First-principles data

Q: What does DFT (PBEsol) give for Li2Mg2CO (R3m) (at 6 GPa)?
A: The lattice constant a is 3.597 Å, the cell length c is 16.95 Å, the crystallographic density Dx is 2.373 g/cc, the mean nearest-neighbour distance is 2.107 Å, the minimum distance from C to its nearest neighbors is 2.014 Å and the longest C–neighbour distance in the first coordination sphere is 2.161 Å.

Q: What does DFT (PBEsol) give for ilmenite cadmium metastannate (#148) (ε_biax = -1.5% in the (0001) plane)?
A: The mean atomic volume is 12.9 Å³ per atom.

Task: estimate the MS2 result for Ti4TaC5 (I4/mmm) (remark: doubtful: it includes the strain energy of another functional's geometry).
Answer: heat of formation -0.88 eV/atom

Task: estimate the TPSS result for Ba₂TiPbO₆ (#38).
Answer: computed bandgap energy 0.83 eV

Q: What does PBE+D3(BJ) give for ordered GaTe₀.₅Se₀.₅ (#156) (P3m1 ordering, 0% unlike pairs)?
A: The computed bandgap energy is 0.34 eV.
In the lab, GaTe0.5Se0.5 (alloy, monoclinic, C2/m) shows a band gap of 1.8 eV (nanostructure, photoluminescence).

Q: What does DFT (PBE) give for ordered Ba₀.₅Sr₀.₅Bi₃ (#123) (remark: doubtful)?
A: The density of states N(E) averaged over approximately EF ± 0.2 eV is 0.547 states/eV per atom.

Task: estimate the DFT-LDA result for a 2D sheet of BiSc₃SeTe₅ (remark: doubtful).
Answer: E_vac − E_VBM 5.17 eV

Q: What does DFT-LDA give for Zn2PCl (P-6m2)?
A: The c44 is 28.84 GPa.

Task: estimate the DFT (PBEsol) result for MnTe (manganese(II) telluride) (#194) (under an applied pressure of 4 GPa).
Answer: mean atomic volume 19.0 Å³ per atom
Measurements on MnTe (Fm-3m) at ambient pressure find a volume of 26.73 Å³/atom (diffraction).

Q: What does vdW-DF2 give for AuIn₄ (#68) (ε_biax = -2% in the (010) plane)?
A: The mean atomic volume is 30.8 Å³ per atom.

Task: estimate the DFT (PBEsol) result for FeOsBi₂I₂ (#10) (ε_biax = -1.5% in the (100) plane).
Answer: density of states N(E) averaged over approximately EF ± 0.2 eV 0.678 states/eV per atom, spin polarisation near the Fermi level -18.77 %, maximum site-projected spin moment 0.418 μB, E_strain 4.743 meV atom⁻¹ and avg. in-plane stress (+ = tension) -2.067 GPa

Task: estimate the DFT (PBE) result for TiOSe (#216) (remark: doubtful: the gap is so narrow that the bands may be crossed or inverted).
Answer: computed smallest direct gap 0.564 eV

Q: What does MACE-MPA-0 (machine-learned potential) give for hcp Ni (P63/mmc) (-1.6% uniaxial strain along [1-100]) (remark: without LO-TO splitting)?
A: The highest phonon wavenumber at q = 0 (without LO–TO splitting) is 285 cm⁻¹.

Q: What does PBE0@PBE give for LiBiO₂ (#166)?
A: The computed bandgap energy is 2.82 eV.

Task: estimate the SevenNet-l3i5 (machine-learned potential) result for LiAu7O4 (C2/m).
Answer: heat of formation -0.24 eV/atom

Task: estimate the DFT (PBE) result for GaAlSb2 (P-4m2) (-2% biaxial strain in the (001) plane).
Answer: lattice strain Δd/d0 of the (001) planes 1.769 %